Calculated properties

Measurements on AgInTe2 (I-42d) find a volume of 33.02 Å³/atom (diffraction). Calculations on AgInTe2 (silver indium ditelluride) (I-42d) with LAK yield an average volume per atom of 37 Å^3/atom. Calculations on cubic Laves phase LaIr2 with HSE06, corrected for spin-orbit coupling yield a formation enthalpy of -0.8 eV/atom. Calculations on Ba2B6O9(OH)4 (P21) (on the r2SCAN structure) with DD-r²SCANH with spin-orbit coupling yield a calculated min. direct gap of 9.37 eV. Calculations on BaLa2ZnO5 (I4/mcm) with PBE0 (remark: of the electrons alone, at long wavelengths) yield an optical index n of 2.03 and a Δn of 0.0205. Measurements on Ba1 Cu1 F1 Se1 (P4/nmm) find a band gap of 3.0 eV (optical measurement). With mTASK, we obtain for Ba1 Cu1 F1 Se1 (P4/nmm) (r2SCAN-optimized structure) a calculated band gap of 2.4 eV. When C (Fd-3m) is measured, the bulk modulus is 444.8 GPa (diamond, from elastic moduli). With RPA, we obtain for C (Fd-3m) (on the r2SCAN structure) a B_0 of 453 GPa. With PET-OMat (a learned potential that was trained on PBE), at its own relaxed structure and not DFT's, we obtain for orthorhombic potassium cyanide (Pmmn) an average volume per atom of 24 Å^3/atom. When Ni2P (P-62m) is measured, the formation enthalpy is -184.9 kJ/mol, or -0.6388 eV/atom (hexagonal, 298 K). Calculations on transjordanite (dinickel phosphide) with vdW-DF-cx yield a formation enthalpy of -0.5 eV/atom. Calculations on cubic Cs2KMnF6 with r²SCANh yield a calculated band gap of 2.7 eV. Measurements on Ba1 O9 Si3 Ti1 (P-6c2) find a = 6.61, c = 9.72 Å (benitoite). Calculations on Ba1 O9 Si3 Ti1 (P-6c2) with revPBE yield a lattice parameter along the a axis of 6.765 Å and a unit-cell parameter c of 9.936 Å. Measurements on BaGe2 (I41/amd) find a = 4.769, c = 14.737 Å. With r²SCAN, we obtain for ThSi2-type barium digermanide a lattice parameter along the a axis of 4.793 Å and a unit-cell parameter c of 14.722 Å. Calculations on Au2 Ho1 (I4/mmm) with PET-OMat (a learned potential that was trained on PBE), at its own relaxed structure and not DFT's yield a formation enthalpy of -0.9 eV/atom.